GaInSb2 (P3m1); PBE; volume 33.3 Å³ per atom
Ga2AlBN4 (Pm), -3% biaxial strain in the (001) plane; PBE; mean electron effective mass 0.36 electron masses
L12 MnZn3 (Pm-3m); PBE (remark: not the ground state); density 7.531 g/cm³; mean distance to the nearest neighbour 2.695 Å; lattice constant a 3.811 Å; mean distance from the Mn site to its 12 nearest neighbours 2.695 Å [observed: a = 3.85 Å (L1_2, alpha, stable below 320 C)]
FeMnNi2 (Imm2), (100) in-plane biaxial strain of +1%; MEAM (force field); volume 11.7 Å³ per atom
Hf2Si4VZr (Pmm2); PET-MAD-S 1.6 (machine-learned potential) (remark: without LO-TO splitting); highest zone-center phonon frequency 382 cm⁻¹
Hg6SSe5 (P3m1); PET-MAD-S 1.6 (machine-learned potential); elastic constant C44 12.41 GPa; Poisson's ratio (Hill average) 0.363; longitudinal speed of sound in a polycrystal 2.941 km/s; transverse speed of sound in a polycrystal 1.365 km/s; elastic Debye temperature 148.7 K
AlGaN2 (P3m1), uniaxial ε_[1-100] = -1.5%, ε_⊥ = 0; PBE; calculated band gap 2.92 eV
tetragonal GeO2, (001) in-plane biaxial strain of +1.2%; PBEsol; calculated band gap 1.46 eV [observed: unstrained GeO2 (rutile, P42/mnm): band gap 4.6 eV (single crystal, spectroscopic ellipsometry)]